When C₁₀H₃₄N₄Rb₂O₂₂P₄ (P1̄) is calculated with HSE06+D3, the volume is 9 Å³/atom.

We ran rev-vdW-DF2 on CoCl₃ (C2/m) and found that its volume is 20 Å³/atom.

We ran hybrid DFT (HSE06) on AlCr₂ScO₆ (R3) and found that its volume is 10 Å³/atom.

We ran DFT (r2SCAN) on Co₄NbTi₂Ge₄ (Immm) ((010)-plane biaxial strain: -0.75%) and found that its volume is 13 Å³/atom.

We ran vdW-DF on Zr₃SiO₈ (I4̄2m) and found that its volume is 11 Å³/atom.

We ran DFT (r2SCAN) on BaScCuSe3 (Cmcm) (-1.5% uniaxial strain along [100]) and found that its volume is 24 Å³/atom.

When Pb₅SrTe₆ (C2/m) ((001)-plane biaxial strain: -3%) is calculated with MACE-MPA-0 (machine-learned potential), the volume is 35 Å³/atom.

When unstrained Ta2O5 (Pmmm) is measured, the volume is 12.73 Å³/atom (diffraction). When B-Ta₂O₅ (-1.5% uniaxial deformation along [100]) is calculated with DFT-PBEsol, the volume is 12 Å³/atom.

We ran DFT (r2SCAN) on Co₈Ru (I4/mmm) and found that its volume is 11 Å³/atom.

Experimentally, GeTe (Fm-3m) has a volume of 27.16 Å³/atom (diffraction). When cubic GeTe is calculated with r2SCAN+rVV10, the volume is 26 Å³/atom.

When CaCsP (P4/nmm) is calculated with r2SCAN+D4, the volume is 35 Å³/atom.

When Mo3PtS4Te4 (R3m) is calculated with MACE-MPA-0 (machine-learned potential), the volume is 23 Å³/atom.

We ran DFT-PBEsol on CuPtIr₂ (P4/mmm) and found that its volume is 14 Å³/atom.

When marcasite CoN₂ is calculated with CHGNet 0.3.0 (machine-learned potential), the volume is 8 Å³/atom.

When MoNbS₂Se₂ (R3m) is calculated with rev-vdW-DF2, the volume is 20 Å³/atom.

When Zn₄SeSTe₂ (Aem2) is calculated with WC, the volume is 25 Å³/atom.

When Li₄Lu (I4/m) is calculated with BEEF-vdW, the volume is 21 Å³/atom.

We ran PET-OMat-S (machine-learned potential) on Pt4NiCuGa2 (P4/mmm) and found that its volume is 14 Å³/atom.

We ran optB88-vdW on NbZn2Ge (P4/mmm) and found that its volume is 16 Å³/atom.

We ran r2SCAN+D3(BJ) on C₁₄H₁₂N₂S₄ (P1̄) (pressure: 2 GPa) and found that its volume is 10 Å³/atom.

When VNbZnO₆ (Cm) (+1% uniaxial deformation along [100]) is calculated with DFT (r2SCAN), the volume is 12 Å³/atom.

We ran PET-OMAD-S (machine-learned potential) on Ag6BiPS6 (R3) and found that its volume is 21 Å³/atom.

In the lab, unstrained AlKSiO4 (P63) shows a volume of 14.35 Å³/atom (diffraction). We ran hybrid DFT (HSE06) on AlKSiO₄ (I4̄) ((001)-plane biaxial strain: -1.5%) and found that its volume is 15 Å³/atom.

We ran SevenNet-0 (machine-learned potential) on In₂AuNi₂ (P3m1) and found that its volume is 17 Å³/atom.